- hexagonal MnZr6Te2 in P-62m, +3% biaxial strain in the (10-10) plane: r2SCAN net moment 0.28 μB/atom
- cubic perovskite RuBaO3 in Pm-3m: PBE (remark: doubtful) net moment 0.40 μB/atom; vs experiment: saturation moment per atom = 0.16 μB (3C cubic perovskite)
- ZrVS3Se in P3m1: PBE+D3(BJ) net moment 0.17 μB/atom
- tetrataenite (FeNi), -0.75% uniaxial strain along [001]: LDA net moment 1.60 μB/atom; vs experiment: unstrained Fe0.5Ni0.5 (alloy, Fm-3m): saturation moment per atom = 1.56 μB (single crystal, 300 K, disordered, volume magnetization)
- monoclinic BiGaFe3Cr3 in Pm: PBEsol net moment 0.90 μB/atom
- NiIBr, free-standing 2D crystal: PBEsol+U net moment 0.67 μB/atom
- orthorhombic FeCrBP in Pmn21: PBE net moment 0.45 μB/atom
- Fe2Ta in P63/mmc, on the lattice of Fe2W: PBE (remark: doubtful) net moment 0.16 μB/atom
- rodolicoite (FePO4), -0.5% biaxial strain in the (11-20) plane: PBEsol (remark: not the ground state) net moment 0.83 μB/atom
- half-Heusler MnNiSb in F-43m, at 5 GPa: r2SCAN net moment 1.33 μB/atom; vs experiment: MnNiSb (C1_b half-Heusler, F-43m) at ambient pressure: saturation moment per atom = 1.33 μB
- monoclinic V4KO8 in Cm: PBE+U net moment 0.39 μB/atom
- VSi in F-43m: PBEsol net moment 0.28 μB/atom
- A15 Cr3Ga in Pm-3n, on the lattice of V3Ga: PBEsol net moment 0.00 μB/atom
- cubic Mn2SiO4 in Fd-3m: PBEsol (remark: not the ground state) net moment 1.40 μB/atom
- orthorhombic Mo2GdCsO8 in Pccm: PBE+U net moment 0.58 μB/atom
- AuCrF4 in P21/m: r2SCAN net moment 0.50 μB/atom